HfZrSSe3 (space group P3m1) was studied in PBE+D3(BJ), where its compression modulus equals 37 GPa. Mg2SnSiP4 (space group C2) was studied in MACE-MPA-0 (machine-learned potential), where its compression modulus equals 77 GPa. CdZn5STe5 (space group P3m1) was studied in PBEsol, where its compression modulus equals 50 GPa. V$_{2}$C (space group Fd-3m, no. 227) was studied in SevenNet-0 (machine-learned potential), where its compression modulus equals 212 GPa. Within MACE-MPA-0 (machine-learned potential), CuCo$_{3}$ (space group P4/mmm, no. 123) is found to have a compression modulus of 178 GPa. Within PBE, MnRh (space group Pm-3m, no. 221) is found to have a compression modulus of 186 GPa. Within PET-OMat-S (machine-learned potential), Mn$_{2}$AgZn (space group P4/mmm, no. 123) (remark: not the ground state) is found to have a compression modulus of 86 GPa. Within PET-OMat-S (machine-learned potential), Pb$_{3}$CGe$_{2}$ (space group P3m1, no. 156) is found to have a compression modulus of 42 GPa. Within PET-OMAD-S (machine-learned potential), CsRbAu$_{2}$ (space group Fm-3m, no. 225) is found to have a compression modulus of 16 GPa. Within PBEsol, CdHgSe$_{2}$ (space group P-4m2, no. 115) is found to have a compression modulus of 52 GPa. W8CoPdSi2 (space group P422) was studied in SevenNet-0 (machine-learned potential), where its compression modulus equals 262 GPa. Within PBEsol, TaBSi$_{2}$ (space group P3m1, no. 156) is found to have a compression modulus of 169 GPa. CsKTe (space group F-43m, no. 216) was studied in r2SCAN+D4, where its compression modulus equals 13 GPa. MgGeN$_{2}$ (space group P3m1, no. 156) was studied in PBEsol, where its compression modulus equals 138 GPa. Within Stillinger-Weber (force field), CdZn$_{5}$Se$_{6}$ (space group P3m1, no. 156) is found to have a compression modulus of 63 GPa. Within PBEsol, CsCl-type MgPd (space group Pm-3m, no. 221) is found to have a compression modulus of 106 GPa. RbMgBi (space group P4/nmm, no. 129) was studied in PBEsol, where its compression modulus equals 20 GPa. Within PET-OMat-S (machine-learned potential), Nb$_{2}$RuCo$_{3}$ (space group P6$_{3}$/mmc, no. 194) is found to have a compression modulus of 219 GPa. Within LDA, L12 Pt$_{3}$In is found to have a compression modulus of 245 GPa. Within SevenNet-l3i5 (machine-learned potential), Li$_{5}$ClBr$_{4}$ (space group I4/mmm, no. 139) is found to have a compression modulus of 28 GPa. Within r2SCAN, wurtzite MgS (space group P63mc) is found to have a compression modulus of 60 GPa. As measured, MgS (Fm-3m) has a bulk modulus of 78.9 GPa (powder, high-pressure equation of state). Y3Sc2AlN6 (space group P3m1) was studied in MACE-MPA-0 (machine-learned potential), where its compression modulus equals 187 GPa. Within SevenNet-l3i5 (machine-learned potential), SnSi$_{4}$C$_{5}$ (space group P3m1, no. 156) is found to have a compression modulus of 199 GPa. Within PBEsol, TaNbS$_{5}$ (space group P2/m, no. 10) is found to have a compression modulus of 80 GPa. TaSi4C5 (space group P3m1) was studied in PET-OMat-S (machine-learned potential), where its compression modulus equals 202 GPa. Within PET-OMat-S (machine-learned potential), monoclinic Sn4SSeTe2 (space group P2/m) is found to have a compression modulus of 46 GPa. Within PBE, KLaZr2O6 (space group P4/mmm) is found to have a compression modulus of 155 GPa. Cr$_{3}$Si$_{4}$As$_{2}$ (space group C222, no. 21) was studied in PET-OMat-S (machine-learned potential), where its compression modulus equals 166 GPa. Within LDA, wurtzite ZnTe (space group P6$_{3}$mc, no. 186) is found to have a compression modulus of 55 GPa. Measurements on ZnTe (cubic ZnS type, F-43m) find a bulk modulus of 51 GPa (mean cation polyhedral modulus, equals crystal's by symmetry). Within PET-OMat-S (machine-learned potential), IrPt$_{3}$Al$_{4}$ (space group Pm, no. 6) is found to have a compression modulus of 138 GPa. Within MACE-MPA-0 (machine-learned potential), Ba$_{2}$TiTaO$_{6}$ (space group P4/mmm, no. 123) is found to have a compression modulus of 145 GPa. YSc2In2N5 (space group P1) was studied in PBEsol, where its compression modulus equals 186 GPa.